Calculated properties

hexagonal VHfSe2Te2 (P-6m2) by rVV10 -> elastic stiffness constant C44 6.27 GPa, largest atomic spin magnetic moment 1.230 Bohr magnetons
tetragonal nickel silicide (NiSi) (P4/nmm) by LDA -> heat of formation -0.6 eV/atom [measured: NiSi (Pnma): formation enthalpy -86.3 kJ/mol, or -0.447 eV/atom]
monoclinic Ga2Cs2As2O (C2/m), shear strain of +6.75% between the [100] and [010] directions by LDA -> strain energy 9.299 meV atom⁻¹, shear stress τ 1.752 GPa
hexagonal intermetallic Zr3In (P6_3/mmc) by LDA (VWN) -> density of states N(E) averaged over approximately EF ± 0.2 eV 0.996 states/eV per atom
rhombohedral Al4C3 (R-3m), -1% uniaxial strain along [1-100] by r²SCAN -> volume per atom 11 A^3/atom [measured: unstrained Al4C3 (R-3m): volume 11.42 Å³/atom (diffraction)]
orthorhombic potassium magnesium lead phosphide (K2Mg3PbP4) (C222) by PBEsol -> volume per atom 26 A^3/atom
cubic Ag3NaSiSe4 (P-43m), fixed NaAg3TiSe4 cell by evGW0@r2SCAN -> computed smallest valence-to-conduction band gap at the same k-point 1.595 eV
orthorhombic intermetallic NbAuZn2 (Cmmm) by BEEF-vdW -> volume per atom 17 A^3/atom